First-principles data

Task: estimate the r²SCAN+D4 result for Pt2B (space group P6_3/mmc, No. 194).
Answer: magnetic moment per atom 0.00 Bohr magnetons per atom

Task: estimate the r²SCAN+D3 result for CrOCl (space group Pmmn, No. 59).
Answer: magnetic moment per atom 1.00 Bohr magnetons per atom

Task: estimate the RPBE result for cubic Laves phase ScNi2.
Answer: magnetic moment per atom 0.00 Bohr magnetons per atom

Q: What does DFT-PBEsol give for TiCoSn (space group F-43m, No. 216)?
A: The magnetic moment per atom is 0.22 Bohr magnetons per atom.
In experiments on it, the saturation moment per atom is 0.119 μB (C1_b half-Heusler).

Task: estimate the PBE+U result for NaFeO2 (space group Pna2_1, No. 33) (remark: in its own antiferromagnetic order).
Answer: magnetic moment per atom 0.00 Bohr magnetons per atom
In the lab, NaFeO2 (R-3m) shows a saturation moment per atom of 1.25 μB (in a saturating field, pulsed-field magnetization to 25 T).

Task: estimate the rev-vdW-DF2 result for Cr2SiO4 (space group Fddd, No. 70) (remark: in its own antiferromagnetic order).
Answer: magnetic moment per atom 0.00 Bohr magnetons per atom

Q: What does LAK give for LiTi2O4 spinel?
A: The magnetic moment per atom is 0.10 Bohr magnetons per atom.

Task: estimate the revPBE result for A15 Nb3Al.
Answer: magnetic moment per atom 0.00 Bohr magnetons per atom

Task: estimate the OFR2 result for spinel CdCr2Se4.
Answer: magnetic moment per atom 0.86 Bohr magnetons per atom
As measured, it has a saturation moment per atom of 0.857 μB (extrapolated to 0 K).

Q: What does RPBE give for BaGd2ZnO5 (space group Pnma, No. 62)?
A: The magnetic moment per atom is 0.00 Bohr magnetons per atom.

Task: estimate the HSEsol result for EuWO4 (space group I4_1/a, No. 88).
Answer: magnetic moment per atom 1.17 Bohr magnetons per atom

Task: estimate the optB88-vdW result for full-Heusler Co2TiGa.
Answer: magnetic moment per atom 0.25 Bohr magnetons per atom
In experiments on it, the net moment is 0.188 μB/atom.

Task: estimate the DFT (LDA) result for perovskite RbMnF3 (space group Pm-3m) (remark: in its own antiferromagnetic order).
Answer: magnetic moment per atom 0.00 Bohr magnetons per atom

Q: What does r²SCAN+D4 give for EuIr2Si2 (space group I4/mmm, No. 139) (remark: in its own antiferromagnetic order)?
A: The magnetic moment per atom is 0.00 Bohr magnetons per atom.

Q: What does B3LYP give for CeSn3 (space group Pm-3m)?
A: The magnetic moment per atom is 0.27 Bohr magnetons per atom.

Task: estimate the B3LYP result for T′-phase Nd2CuO4 (remark: in its own antiferromagnetic order; 4f moments left out).
Answer: magnetic moment per atom 0.00 Bohr magnetons per atom